DFT results

Formula & Space group & Case & Method & Remark & Result & experimental value \\
\hline
Tl$_4$CdHgSi$_2$Se$_8$ & P$\bar{4}$2m & in the Tl$_4$CdHgSi$_2$Te$_8$ lattice & PBEsol & - & onset of strong absorption (10 per μm) 1.700 eV; reflectance at 589 nm 32.23 %; refractive index at 589 nm 3.360; refractive index at 193 nm 1.620; extinction coefficient at 193 nm 1.908 & - \\
Al3S4 & C2/m & - & PBEsol & - & density of states within about 0.2 eV of the Fermi level 0.178 states/eV per atom & - \\
NiHgC$_6$N$_6$ & Fm$\bar{3}$m & - & PBEsol & - & elastic constant C44 3.92 GPa; Poisson's ratio (Hill average) 0.445; longitudinal speed of sound in a polycrystal 5.040 km/s; transverse speed of sound in a polycrystal 1.583 km/s; elastic Debye temperature 191.1 K & - \\
ZrNbCu2Sn4 & Cm & at 8 GPa & r2SCAN & - & density of states within about 0.4 eV of the Fermi level 0.289 states/eV per atom & - \\
FePt3Ni2 & Cmmm & - & r2SCAN & - & bulk modulus 231 GPa & - \\
Be$_2$Cd$_3$SSe$_4$ & I$\bar{4}$m2 & - & r2SCAN & - & elastic constant C33 100.0 GPa; elastic constant C44 25.33 GPa; Poisson's ratio (Hill average) 0.337; longitudinal speed of sound in a polycrystal 4.326 km/s; transverse speed of sound in a polycrystal 2.148 km/s; elastic Debye temperature 252.2 K & - \\
1T''-niobium(IV) telluride & - & (010) in-plane biaxial strain of +3% & PBEsol & - & volume 26.2 Å³/atom & unstrained NbTe2 (C2/m): volume 26.20 Å³/atom (diffraction) \\
Nb$_2$W$_5$ & R$\bar{3}$m & (11$\bar{2}$0) in-plane biaxial strain of +2% & PBEsol & - & volume 16.5 Å³/atom & - \\
Ti$_2$CoAl$_5$ & C2/m & - & HSE06 & without LO-TO splitting & highest zone-center phonon 423 cm-1 & - \\
MgHf$_2$Pt$_4$Zn & R$\bar{3}$m & uniaxially strained by +1.2% along [0001] & OFR2 & - & density of states within about 0.2 eV of the Fermi level 0.490 states/eV per atom & - \\
indium(II) sulfide & Pnnm & shear strain of +4.5% between the [010] and [001] directions & mBEEF & - & electron effective mass 0.41 m_e & unstrained InS (orthorhombic, Pnnm): electron mass 0.4 m_e \\
CrMo$_2$C$_2$ & R$\bar{3}$m & - & PBEsol & - & density of states within about 0.2 eV of the Fermi level 0.857 states/eV per atom; spin polarisation near the Fermi level 30.56 %; shear modulus (Hill average) 109.8 GPa; Young's modulus (Hill average) 291.9 GPa; elastic constant C11 432.4 GPa; elastic constant C12 163.7 GPa & - \\
Ni$_3$AuO & Pm$\bar{3}$m & - & WC & - & bulk modulus 210 GPa & - \\
Ba$_2$SrSb$_2$ & P$\bar{3}$m1 & - & PBEsol & - & hole mass (harmonic mean over directions) 0.226 m_e & - \\
IrTi$_7$ & Fm$\bar{3}$m & - & vdW-DF2 & doubtful: the average over energy may be far from the value at the Fermi level itself, and can even change the other way & density of states within about 0.2 eV of the Fermi level 1.827 states/eV per atom & - \\
tritantalum pentanitride & Cmcm & - & mTASK & - & calculated smallest direct gap 2.177 eV & - \\